Q: What does r²SCAN give for post-aragonite barium carbonate?
A: The magnetization M is 0.0 μB/atom.

Task: estimate the r2SCAN+U result for triclinic Cr₂VO₇ in P1̄.
Answer: volume expansion upon Li insertion -3.7 %, average lithium insertion voltage 3.25 V, mean binding energy of lithium atoms occupying interstitial voids 3.25 eV per atom, lithium atoms accommodated per host formula unit 1 and energy above the convex hull of competing phases when fully loaded with lithium 66 meV per atom

Q: What does r2SCAN+U give for hexagonal CuCrO₂ (cuprous chromite) in P6₃/mmc?
A: The modulus of rigidity is 61 GPa and the Young modulus is 164 GPa.

Q: What does GGA-PBE give for orthorhombic UMn₂P₂ in Pnma?
A: The E_f is -0.7 eV per atom.

Task: estimate the rev-vdW-DF2 result for tetragonal SnH₄ (stannane) in I4/mmm.
Answer: volume per atom 9 Å³/atom

Q: What does r²SCAN give for orthorhombic Sc₃NiSi₆ in Amm2?
A: The volume per atom is 16 Å³/atom.

Q: What does r2SCAN+rVV10 give for triclinic Ga₂(NH₂)F₅ in P1?
A: The volume per atom is 10 Å³/atom.

Q: What does r²SCAN give for rhombohedral Ni₃Sb₂S₂ in R3̄c?
A: The theoretical E_gap is 0.0 eV.

Q: What does r²SCAN give for raspite-type lead tungstate?
A: The magnetization M is 0.0 μB/atom.

Task: estimate the HSE result for tetragonal Ba₃Zr₂S₇ in I4/mmm.
Answer: theoretical E_gap 1.2 eV
In experiments on Ba3Zr2S7 (P42/mnm), the band gap is 1.28 eV (single crystal, 295 K, photoluminescence peak).

Q: What does r2SCAN+rVV10 give for monoclinic PtPoO₄ in P2₁/c?
A: The theoretical minimum direct band gap is 0.51 eV.

Task: estimate the GGA-PBE result for orthorhombic Li₂CrO₄ (lithium chromate) in Fddd.
Answer: density ρ 2.14 g/cm^3 and atomization energy per atom 4.89 eV per atom
Measurements on Li2CrO4 (phenacite structure, R-3) find a density of 2.426 g/cm³.